DFT results

Formula & Space group & Case & Functional & Remark & Result & expt. \\
\hline
Ca3PdAg2 & P4/mmm & Pt substituting for Pd, 1 in 4 & r2SCAN meta-GGA & - & density of states within about 0.4 eV of the Fermi energy 0.538 states/eV per atom & - \\
Mn4GaAl3 & Pmmm & neutral Mn vacancy (next to 8 Al and 4 Mn), 32-atom cell & DFT (PBEsol) & - & density of states within about 0.4 eV of the Fermi energy 0.602 states/eV per atom; DOS spin polarization near E$_{F}$ -33.94 %; total magnetic moment per cell 34.18 Bohr magnetons; maximum local spin moment 2.399 Bohr magnetons & - \\
Sr$_{5}$InGe$_{2}$ & Fmmm & - & rev-vdW-DF2 & - & density of states within about 0.4 eV of the Fermi energy 0.750 states/eV per atom & - \\
NbV2S6 & P-31m & - & HSE06+D3(BJ) & - & density of states within about 0.4 eV of the Fermi energy 0.225 states/eV per atom; DOS spin polarization near E$_{F}$ 87.25 %; maximum local spin moment 1.428 Bohr magnetons & - \\
TaNb$_{3}$W$_{3}$Mo & R3m & neutral niobium-site vacancy (VNb) (next to 3 Mo, 6 Nb, 1 Ta and 4 W), simulation box of 32 atoms & r2SCAN meta-GGA & - & density of states within about 0.4 eV of the Fermi energy 0.741 states/eV per atom & - \\
Pt7Cu & Fm-3m & Ni substituting for Cu, 1 in 4 & DFT-LDA & - & density of states within about 0.4 eV of the Fermi energy 1.295 states/eV per atom; DOS spin polarization near E$_{F}$ -7.51 %; maximum local spin moment 0.817 Bohr magnetons & - \\
V$_{2}$ZnN & P6$_{3}$/mmc & - & HISS & - & density of states within about 0.4 eV of the Fermi energy 0.453 states/eV per atom & - \\
hexagonal Sb$_{2}$Te & P-3m1 & - & optB88-vdW & - & density of states within about 0.4 eV of the Fermi energy 0.162 states/eV per atom & - \\
AuPdBaGe₂ & Cmme & substitutional Sr impurity at the Ba site (SrBa), 1/6 substitution & vdW-DF3-opt2 & - & density of states within about 0.4 eV of the Fermi energy 0.510 states/eV per atom & - \\
NbWS$_{3}$Se & Pm & neutral tungsten-site vacancy (VW), simulation box of 36 atoms & TASK & - & density of states within about 0.4 eV of the Fermi energy 0.443 states/eV per atom & - \\
Ag9In2Ga & P4/mmm & neutral He interstitial, 24-atom cell & r2SCAN meta-GGA & - & density of states within about 0.4 eV of the Fermi energy 0.286 states/eV per atom & - \\
Pd$_{2}$Pt$_{2}$SiGe & Imma & - & DFT-LDA & - & density of states within about 0.4 eV of the Fermi energy 0.208 states/eV per atom & - \\
Pt$_{2}$Sn$_{3}$ & P6$_{3}$/mmc & silver at the tin position (AgSn) (10-fold site), 16.7% Ag substitution & r2SCAN meta-GGA & - & density of states within about 0.4 eV of the Fermi energy 0.327 states/eV per atom & - \\
Ca$_{2}$Ir$_{4}$InGe$_{3}$ & C222 & gallium at the germanium position (GaGe) (5-fold site), 1 out of 9 & DFT (PBEsol) & - & density of states within about 0.4 eV of the Fermi energy 0.408 states/eV per atom & - \\
IrSn$_{2}$ & Fm-3m & zirconium at the iridium position (ZrIr), 1 out of 8 & r2SCAN meta-GGA & - & density of states within about 0.4 eV of the Fermi energy 0.414 states/eV per atom & - \\
TaCuGe & Pnma & neutral tantalum-site vacancy (VTa), simulation box of 24 atoms & BEEF-vdW & - & density of states within about 0.4 eV of the Fermi energy 0.360 states/eV per atom & - \\
Pt$_{2}$Ge & P31m & sodium at the germanium position (NaGe) (site 1 of 2), 1 out of 9 & r2SCAN+SOC & - & density of states within about 0.4 eV of the Fermi energy 0.392 states/eV per atom & - \\
Heusler MnCo$_{2}$Ge & - & - & MVS & - & density of states within about 0.4 eV of the Fermi energy 0.502 states/eV per atom; DOS spin polarization near E$_{F}$ 4.57 %; maximum local spin moment 3.306 Bohr magnetons & ordered moment = 3.25 μB (for Mn, XMCD) \\
RuO$_{2}$ & P4$_{2}$/mnm & nitrogen at the oxygen position (NO), 12.5% N substitution & DFT (PBEsol) & - & density of states within about 0.4 eV of the Fermi energy 0.674 states/eV per atom & - \\
NbAu$_{2}$ & P6/mmm & tin at the gold position (SnAu), 1 out of 18 & HSE06 hybrid DFT & - & density of states within about 0.4 eV of the Fermi energy 0.416 states/eV per atom & - \\
Ca$_{4}$Cu & P-1 & lithium at the copper position (LiCu), 1 out of 6 & HSE06 hybrid DFT & - & density of states within about 0.4 eV of the Fermi energy 0.759 states/eV per atom & - \\
Co$_{3}$Ni & P-6m2 & - & r2SCAN meta-GGA & - & density of states within about 0.4 eV of the Fermi energy 0.789 states/eV per atom; DOS spin polarization near E$_{F}$ -67.65 %; maximum local spin moment 1.806 Bohr magnetons & - \\
Mg$_{5}$La$_{6}$Ag & Cmmm & neutral silver-on-lanthanum antisite (AgLa) (14-fold site), simulation box of 36 atoms & r2SCAN+SOC & - & density of states within about 0.4 eV of the Fermi energy 0.995 states/eV per atom & - \\
Ti4RhBi2 & C2/c & neutral Bi-on-Rh antisite, 28-atom cell & vdW-DF-cx & - & density of states within about 0.4 eV of the Fermi energy 1.131 states/eV per atom & - \\
In$_{2}$GaV$_{3}$C$_{3}$Ge$_{3}$ & - & freestanding sheet & MS2 & - & density of states within about 0.4 eV of the Fermi energy 0.490 states/eV per atom & - \\
Ge$_{2}$Si$_{13}$C & Cm & neutral silicon-site vacancy (VSi) (site 2 of 13), simulation box of 32 atoms & HISS & - & density of states within about 0.4 eV of the Fermi energy 0.082 states/eV per atom & - \\
Pd$_{5}$InGe & P4/mmm & gold at the palladium position (AuPd) (12-fold site), 1 out of 20 & r2SCAN-L & - & density of states within about 0.4 eV of the Fermi energy 0.296 states/eV per atom & - \\
damiaoite (PtIn$_{2}$) & - & tungsten at the platinum position (WPt), 1 out of 8 & DFT (PBEsol) & - & density of states within about 0.4 eV of the Fermi energy 0.454 states/eV per atom & - \\
PdSn2 & Fm-3m & - & HSE06 hybrid DFT & doubtful & density of states within about 0.4 eV of the Fermi energy 0.299 states/eV per atom & - \\
Nb$_{4}$MoGe$_{3}$ & I4/mcm & - & r2SCAN meta-GGA & - & density of states within about 0.4 eV of the Fermi energy 0.555 states/eV per atom & - \\
TiAlN & I-4m2 & - & r2SCAN meta-GGA & doubtful: the average over energy may be far from the value at the Fermi level itself, and can even change the other way & density of states within about 0.4 eV of the Fermi energy 0.540 states/eV per atom & - \\
Sc3TiIr4 & P4/mmm & - & vdW-DF2 & - & density of states within about 0.4 eV of the Fermi energy 0.553 states/eV per atom & - \\